Simulation summary

When Lu2CrO6 [C2/c] is calculated with r2SCAN meta-GGA, the volume is 11.7 Å^3/atom.
We ran r2SCAN meta-GGA on Mn2CrAl [Fm-3m] and found that its volume is 14.5 Å^3/atom.
We ran r2SCAN meta-GGA on hexagonal CaNi3B2 [P6/mmm] and found that its volume is 10.9 Å^3/atom.
Experimentally, PbO (P4/nmm) has a volume of 19.68 Å³/atom (77 K, diffraction). When tetragonal lead(II) oxide (PbO) [I4/mmm] is calculated with r2SCAN meta-GGA, the volume is 24.8 Å^3/atom.